Simulation summary

1. Os4Pt (P63/mmc): r2SCAN calculated energy band gap 0.0 eV
2. tetragonal Tl$_{2}$MgF$_{4}$ (I4/mmm): HSE06 magnetic moment per atom 0.0 Bohr magnetons per atom
3. Rb2LiCuCl6 (Fm-3m): r2SCAN+rVV10 energy required to liberate one Cl$_{2}$ molecule 0.61 eV per molecule, first-step weight loss due to Cl$_{2}$ release 7.8 %
4. KPt2O4 (I41/a): r2SCAN (remark: the magnetic order is undecided) magnetic moment per atom 0.1 Bohr magnetons per atom
5. Li2NiP2 (P21/c): r2SCAN+rVV10 cell volume per atom 13 Å^3/atom
6. cubic CsTlPdF$_{6}$ (F$\bar{4}$3m): r2SCAN+rVV10 volumetric mass density 5.71 g/cm^3, formation energy ΔE$_{cp}$ relative to the most competing phases 33 meV per atom, cohesive energy E$_{c}$ 3.53 eV/atom
7. Ba2PdBr2 (P-3m1): optB86b-vdW magnetic moment per atom 0.0 Bohr magnetons per atom
8. tetragonal GdFe$_{4}$Si$_{4}$ (P4/nmm): r2SCAN bulk elastic modulus 173 GPa
9. orthorhombic PaSe$_{2}$Cl (Cmcm): optB86b-vdW calculated energy band gap 0.1 eV
10. Rb2VI2Br4 (Fmmm): r2SCAN+rVV10 magnetic moment per atom 0.0 Bohr magnetons per atom
11. tetragonal Sr$_{2}$CuFeO$_{3}$S (P4/nmm): r2SCAN cell volume per atom 15 Å^3/atom
12. Yb7Au3 (P63mc): r2SCAN cell volume per atom 28 Å^3/atom [measured: volume = 30.34 Å³/atom (diffraction)]
13. hexagonal ScPtP (P6$_{3}$/mmc): r2SCAN cell volume per atom 17 Å^3/atom
14. monoclinic Cu$_{4}$NbS$_{4}$Cl (C2): r2SCAN+rVV10 calculated energy band gap 1.5 eV
15. monoclinic NaMn$_{2}$F$_{7}$ (C2/c): r2SCAN+U maximum on-site magnetic moment 3.33 Bohr magnetons, magnetization 0.64 T, magnetic energy difference ΔE = E$_{other}$ − E$_{FM}$ (lowest-energy other order) 6.6 meV per magnetic atom
16. hexagonal La$_{3}$Mg$_{3}$Ag$_{2}$Zn (P$\bar{6}$2m): PBE bulk elastic modulus 45 GPa